First-principles data

| crystal | symmetry | system | observed | theory | remark | result |
|---|---|---|---|---|---|---|
| monoclinic GeZrSnO6 | #8 | - | - | PBEsol | - | average ε∞ 4.495; directionally averaged long-wavelength refractive index 2.120 |
| cubic AlPdTiLi | #216 | - | - | PBEsol | - | theoretical band-gap energy 0.87 eV |
| tetragonal ZnK2MgH5F | #107 | - | - | r2SCAN | doubtful: the cell and its end members may not have kept one structure | mixing enthalpy with respect to Fm-3m MgK2ZnF6 and Fm-3m MgK2ZnH6 -10.22 meV atom⁻¹ |
| hexagonal SrBa3 | #187 | - | - | vdW-DF3-opt1 | doubtful | avg. Fermi velocity vF 2.048 10⁵ m/s |
| MgInAlO4 | R3m | - | - | vdW-DF-C09 | - | electron effective mass 0.30 m0 |
| orthorhombic OsMgO4 | #30 | - | - | PBEsol | - | lowest Γ-point phonon frequency excluding acoustic modes (imaginary reported as negative) 164.3 cm-1 |
| cubic VCsAs2 | #227 | - | - | OFR2 | - | mean atomic volume 35.6 Å3/atom |
| rhombohedral CaSrBr2 | #166 | - | - | r2SCAN | - | enthalpy of formation -1.66 eV atom⁻¹ |
| monoclinic Bi3Y3La3Te2Se | #8 | at 1 gigapascals | - | HISS | - | theoretical band-gap energy 0.00 eV |
| orthorhombic TlLaOSe2 | #39 | - | - | PBEsol | - | enthalpy of formation -1.63 eV atom⁻¹ |
| Sc2InGaN4 | Pm | on the lattice of Sc2InAlN4 | - | PBE0 | without LO-TO splitting | highest phonon wavenumber at q = 0 (without LO–TO splitting) 681 cm-1 |
| trigonal Zn2MgS2Te | #156 | - | - | M06-HF | - | theoretical band-gap energy 6.53 eV |
| rhombohedral NiTe | #166 | - | NiTe (P63/mmc): volume 18.45 Å³/atom (diffraction) | rVV10 | - | mean atomic volume 20.9 Å3/atom |
| rhombohedral AlCl3 | #167 | - | AlCl3 (C2/m): formation enthalpy -704.2 kJ/mol (298.15 K) | SCAN | doubtful: it includes the strain energy of another functional's geometry | enthalpy of formation -1.66 eV atom⁻¹ |
| tetragonal Ca3BaS4 | #123 | - | - | SevenNet-l3i5+D3(BJ) (machine-learned potential) | - | bulk modulus 52 GPa |
| trigonal ZrSi2O6 | #162 | - | - | rigid-ion Morse (force field) | - | Hill shear modulus 144.9 GPa; Young's modulus E in the Hill approximation 371.4 GPa; second-order elastic constant C11 509.8 GPa; second-order elastic constant C12 198.8 GPa; second-order elastic constant C13 174.8 GPa; second-order elastic constant C33 439.5 GPa |
| tetragonal ZnTe | #136 | - | ZnTe (F-43m): volume 28.22 Å³/atom (diffraction) | SOGGA11 | - | mean atomic volume 32.3 Å3/atom |
| rhombohedral CuF3 | #167 | (10-10)-plane biaxial strain: +1.2% | - | r2SCAN | - | theoretical band-gap energy 0.00 eV |
| Ti4CuGaC2 | P-6m2 | - | - | SevenNet-0 (machine-learned potential) | doubtful: the cell is unstable against strain in DFT | bulk modulus 131 GPa |
| orthorhombic AlIn3AsBi3 | #25 | - | - | HSE06 | - | theoretical band-gap energy 0.00 eV |
| rhombohedral InNa2CsCl6 | #146 | - | - | HISS | - | lowest Γ-point phonon frequency excluding acoustic modes (imaginary reported as negative) 30.19 cm-1 |
| Sr2Ag3 | Immm | - | - | PBEsol | - | ρ(300 K) 17.1 μΩ·cm |
| orthorhombic FeSr2O3 | #71 | - | - | r2SCAN | doubtful | enthalpy of formation -2.48 eV atom⁻¹ |
| InAl4BiSb4 | Cm | - | - | r2SCAN-L | - | harmonic average of the effective mass of holes over crystal directions 0.151 m0 |